Computed values

compound & space group & case & method & remark & result & lab value \\
\hline
SrRhGeSi2 & I4mm & neutral Sr vacancy, 25-atom cell, from the pure elements & r2SCAN & - & E_form 3.8 eV & - \\
Ca2RuSi2 & C2/m & (010) surface, 8.5 Å film & PET-MAD-S 1.6 (machine-learned potential) & - & surface energy γ 1.3 J/m2 & - \\
AlAuBr3Cl & - & 2D slab & HSE06 & doubtful & ionisation energy 7.5 eV & - \\
Gd6MoO12 & R-3 & - & PET-OMat-S (machine-learned potential) & - & elastic constant C44 64.93 GPa; VRH Poisson's ratio 0.300 & - \\
Fe3O4 & I4_1/amd & indium dopant on an iron site (In_Fe) (6-fold site), substitution level 1/12 & HSE06 & - & average DOS within approximately ±0.4 eV of the Fermi level 0.040 states/eV per atom; degree of spin polarisation around E_F -100 %; net spin magnetic moment per cell 51 μ_B; largest on-site spin moment 4.207 μ_B & - \\
Bi2O6Sr & P-31m & neutral vacancy on the bismuth sublattice (V_Bi), supercell of 27 atoms & r2SCAN & - & net spin magnetic moment per cell 3.001 μ_B; largest on-site spin moment 0.450 μ_B & - \\
AsGa6P5 & P-4m2 & - & HSE06 & - & calculated width of the largest electronic gap close to E_F 2.151 eV; calculated HOMO-LUMO gap 2.151 eV & - \\
beta-Mn2O7V2 & - & - & r2SCAN & - & crystallographic density D_x 3.946 g/cc; nearest-neighbor distance averaged over all atoms 1.789 angstrom; lattice parameter a 6.419 angstrom; unit-cell edge length b 8.693 angstrom; lattice constant c 4.997 angstrom; conventional-cell β 102.2 deg & density 3.79 g/cm³ (thortveitite type, pycnometry), a = 6.713, b = 8.725, c = 4.969 Å (beta, monoclinic, diffraction, on the paper's own axes) \\
Zr2TiNb3N6 & P3m1 & neutral N vacancy (site 1 of 6), 48-atom cell & HSE06 & - & average DOS within approximately ±0.4 eV of the Fermi level 0.293 states/eV per atom & - \\
F5GeSb & P1 & - & rev-vdW-DF2 & - & ΔH_f -2.3 eV/atom & - \\
Hf3N2 & R-3c & - & r2SCAN & - & lattice parameter a 5.553 angstrom; lattice constant c 15.42 angstrom; crystallographic density D_x 13.64 g/cc; nearest-neighbor distance averaged over all atoms 2.230 angstrom; shortest interatomic distance d_min 2.230 angstrom & - \\
Rh3Ru3Ta2 & Pm & - & HSEsol & - & calculated bandgap 0.0 eV & - \\
Au4In3Sb & Pmm2 & - & PBEsol & - & ΔH_f -0.2 eV/atom & - \\
Co4MnPt4 & I4/mmm & - & r2SCAN & - & ΔH_f -0.2 eV/atom & - \\
Co4Ga3Sn & R-3m & - & r2SCAN+rVV10 & - & average DOS within approximately ±0.4 eV of the Fermi level 0.402 states/eV per atom; degree of spin polarisation around E_F 11.07 %; largest on-site spin moment 0.826 μ_B & - \\
AlCo2Cu2 & I4/mmm & (101) facet, t_film = 8.2 Å & BEEF-vdW & - & magnetic moment per atom 0.4 μB/atom & - \\
CuMgScZn & F-43m & - & PET-OMat-S (machine-learned potential) & without LO-TO splitting & highest-frequency Γ mode without LO–TO splitting 254 1/cm & - \\
2H-CuO2Sc & - & germanium dopant on an oxygen site (Ge_O), substitution level 1/16 & vdW-DF2 & - & calculated width of the largest electronic gap close to E_F 0.941 eV; calculated HOMO-LUMO gap 0.000 eV & undoped CuO2Sc (phase not stated): optical gap 3.3 eV \\
Ge6Nb2Ti & C222 & (001) facet, t_film = 13.5 Å & r2SCAN & - & average DOS within approximately ±0.2 eV of the Fermi level 0.659 states/eV per atom & - \\
Mg2Ni3In3 & P63/mcm & Si substituting for In, 1 in 12 & PBEsol & - & average DOS within approximately ±0.4 eV of the Fermi level 0.379 states/eV per atom & - \\
B2Mo3 & P4/mbm & - & optB88-vdW & - & average DOS within approximately ±0.4 eV of the Fermi level 0.529 states/eV per atom & - \\
Mg2MnO3 & Immm & aluminum dopant on a manganese site (Al_Mn), substitution level 1/6 & HSE06 & doubtful: the moment doesn't fit the electron count, so bands are partly filled on this k-mesh & calculated width of the largest electronic gap close to E_F 2.422 eV; calculated HOMO-LUMO gap 0.000 eV; net spin magnetic moment per cell 4.25 μ_B; largest on-site spin moment 4.524 μ_B & - \\
Al3InP4 & Pc & neutral vacancy on the phosphorus sublattice (V_P) (site 3 of 4), supercell of 32 atoms & HSE06 & - & mean radial displacement of the defect's first coordination shell (positive outward) -0.127 angstrom; maximum atomic displacement in the host lattice 0.712 angstrom & - \\
C2SeTeZr4 & P-6m2 & (11-20) facet, t_film = 3.5 Å & HSEsol & - & calculated bandgap 0.0 eV & - \\